DFT results

crystal; space group; system; theory; remark; result; measured
LiCr2NbVO8; Cc; -; r2SCAN+U; the magnetic order is undecided; "largest local moment 2.41 Bohr magnetons; net magnetization 0.00 T; energetic preference for ferromagnetism over the lowest-lying alternative ordering -20 meV per magnetic atom"; -
Zr3O; P-31m; (2-1-11) face; r2SCAN meta-GGA; -; work function Φ 3.57 eV; -
Cr7PdGa4; P4/mmm; -; r2SCAN meta-GGA; -; volume per atom 13.6 Å3/atom; -
NbRuS4; Imm2; -; r2SCAN+rVV10; -; volume per atom 18.4 Å3/atom; -
Zr3MoN5; C2/m; -; r2SCAN meta-GGA; -; "crystal density 6.96 g/cm³; E_compound − E_competing phases 30 meV/atom; cohesive energy per atom 6.69 eV per atom; density of states at the Fermi energy 0.16 per eV per atom"; -
Mn5Al2Si3; P2_1; -; r2SCAN meta-GGA; -; volume per atom 12.7 Å3/atom; -
NaCuTe; F-43m; -; r2SCAN+rVV10; -; magnetic moment 0.00 Bohr magnetons per atom; -
NiCoO3; R3; -; r2SCAN+U; -; K0 219 GPa; -
S; I4mm; -; rev-vdW-DF2; -; formation energy 0.04 eV per atom; S (monoclinic, P21/c): formation enthalpy 0.3 kJ/mol (298 K, calorimetry)
AlCr7O12; P3; (10-13) surface; r2SCAN+U; may be polar; surface energy 1.74 J/m^2; -
ScFe4Al8; I4/mmm; -; r2SCAN meta-GGA; -; "largest local moment 1.92 Bohr magnetons; net magnetization 0.42 T; magnitude of the spin polarisation P at the Fermi energy 44 %; energetic preference for ferromagnetism over the lowest-lying alternative ordering 11 meV per magnetic atom"; ordered moment 1.23 μB (single crystal, for Fe, 8 K, single-crystal neutron diffraction)
Ca3PaHf3TaO14; R-3m; -; HSE06 hybrid DFT; -; calculated energy band gap 4.59 eV; -
zirconium fluoride (ZrF4); P2_1/c; -; r2SCAN meta-GGA; -; volume per atom 12.0 Å3/atom; ZrF4 (P42/m): volume 12.04 Å³/atom (293 K, diffraction)
molybdenum monocarbide (MoC); I4_1md; (112) face; r2SCAN meta-GGA; -; surface energy 3.57 J/m^2; -
MnFeGa2; R-3m; -; r2SCAN meta-GGA; -; "largest local moment 3.20 Bohr magnetons; net magnetization 0.00 T; magnitude of the spin polarisation P at the Fermi energy 0.00 %; energetic preference for ferromagnetism over the lowest-lying alternative ordering -12 meV per magnetic atom"; -
Ta4Pt5Ge5; I-4; start: r²SCAN; GW (G₀W₀@r2SCAN); -; calculated energy band gap 1.42 eV; -
Zr2VO5; Cc; -; r2SCAN+U; -; formation energy -3.31 eV per atom; -
RhVS3; R3m; -; r2SCAN+rVV10; -; volume per atom 17.1 Å3/atom; -
ZrTi5C6; C2/m; (131) face; r2SCAN meta-GGA; -; work function Φ 4.45 eV; -
thorium oxytelluride (ThOTe); P4/nmm; -; r2SCAN+rVV10; -; "shear modulus 55 GPa; Young modulus 135 GPa"; -
MoNiIrSi2; P21/m; -; r2SCAN meta-GGA; -; formation energy -0.56 eV per atom; -
Ca3Ag4Au3; P2_1/m; -; r2SCAN meta-GGA; -; "crystal density 8.65 g/cm³; E_compound − E_competing phases 11 meV/atom; cohesive energy per atom 3.31 eV per atom; density of states at the Fermi energy 0.35 per eV per atom"; -
tin(IV) selenide (SnSe2); C2/m; treated as non-magnetic; r2SCAN+rVV10; -; volume per atom 34.0 Å3/atom; SnSe2 (P-3m1): volume 25.73 Å³/atom (diffraction)
beta-Fe2O(PO4); -; -; HSE06 hybrid DFT; -; formation energy -2.05 eV per atom; -